Sc-Co compound Sc2Co (I4/mcm, tetragonal) by r²SCAN+rVV10 => crystal density 4.44 g/cm^3, ΔE vs. competing phases 71 meV/atom, cohesive energy of the solid 4.58 eV per atom, electronic DOS g(E_F) 0.96 per eV per atom
NdAlGe (neodymium aluminum germanide) (I4_1md, tetragonal) by Boltzmann equation in r²SCAN (remark: without scattering by electrons; metallic, and in good metals electrons carry most of the heat; the lattice part leaves out scattering by electrons, so may be too high) => anisotropy factor κ_lat(max)/κ_lat(min) at T = 300 K from the BTE with the r2SCAN meta-GGA 1.10, lowest directional κ_L at 300 K (r2SCAN, phonon BTE) 6.65 W/mK, average lattice thermal conductivity at 300 K (r2SCAN) 7.1 W/mK
SmSbTe (P4/nmm, tetragonal) by r2SCAN meta-GGA (remark: 4f moments left out) => magnetization M 0.00 Bohr magnetons per atom
Rb2BaCr2O8 (rubidium barium chromium oxide) (R-3m, rhombohedral) by r²SCAN+U with independent particles and r²SCAN+U's gap, at long wavelengths => static birefringence Δn (IPA) 0.015, long-wavelength refractive index (IPA) 2.03
CaMnSe2 (calcium manganese selenide) (R-3m, rhombohedral) by r2SCAN meta-GGA => modulus of elasticity in shear 34 GPa, modulus of elasticity in tension 86 GPa
KNaEuNbO5 (P4/nmm) by r2SCAN meta-GGA => average volume per atom 14.7 A^3/atom
wittichenite BiCu3S3 by r²SCAN+rVV10 => crystal density 6.33 g/cm^3, ΔE vs. competing phases 16 meV/atom, cohesive energy of the solid 3.74 eV per atom [expt.: density 6.19 g/cm³ (wittichenite, synthetic)]
RbGeIO6 (P312, trigonal) by r2SCAN meta-GGA => crystal density 4.48 g/cm^3, ΔE vs. competing phases 19 meV/atom, cohesive energy of the solid 3.70 eV per atom
B2 Mg0.5Hg0.5 by the Boltzmann equation for a metal (on r²SCAN's electron-phonon coupling, with PBEsol's spin-orbit correction) => electron mean free path λ at 300 K (r2SCAN, with any SOC correction) 9.5 nm, ρ_ph(300 K) 9.86 micro-ohm cm, electrical resistivity of a square nanowire 8 nm wide at 300 K (r2SCAN, with any SOC correction) 17.3 micro-ohm cm, τ_Drude (300 K, r2SCAN, SOC-corrected where applicable) 6.2 fs, resistivity anisotropy ρ_max/ρ_min (r2SCAN, with any spin-orbit correction) 1.00, ρ_ph(300 K) along the best-conducting direction (r2SCAN, SOC-corrected where applicable) 9.86 micro-ohm cm
ZrNb3 (Immm), (112) surface by r2SCAN meta-GGA => work function φ 4.35 eV
ordered CdTe0.75Se0.25 (P-43m, cubic) by HSE06 hybrid DFT => calculated band-gap energy 1.44 eV
tetragonal tungsten silicide by Eliashberg theory (on r²SCAN's linear response, with PBEsol's spin-orbit correction) => r2SCAN electronic specific heat coefficient γ, including any spin-orbit correction 0.48 mJ/(mol K²), anisotropic Migdal–Eliashberg critical temperature T_c (r²SCAN, SOC-corrected where applicable) 0.0 K, λ_ep (r2SCAN, with any SOC correction) 0.08, T_c (iso. Eliashberg, r2SCAN, incl. any SOC correction) 0.0 K, twice the first moment of the Eliashberg function α²F(ω) 79.7 meV², logarithmic average phonon frequency ω_log in r2SCAN, including any spin-orbit correction 24.5 meV
CuVO(SeO3)2 (P2_1/c, monoclinic) by r²SCAN+U => average volume per atom 13.6 A^3/atom [expt.: volume 13.36 Å³/atom (diffraction)]
ordered CuGaTe1.5S0.5 (C2, monoclinic) by r²SCAN, on the structure from HSEsol, of the electrons alone, at long wavelengths => n (r²SCAN) 3.218, Δn (r2SCAN) 0.045
Mg3Nb2O8 (magnesium niobium oxide) (C2/m, monoclinic) by r²SCAN+rVV10 => magnetization M 0.00 Bohr magnetons per atom
MgGa2GeN4 (I-42m, tetragonal), gap: HSE06, wavelength: 532, thickness: 500 by r2SCAN meta-GGA => calculated Kane energy at the minimum direct band gap 3.86 eV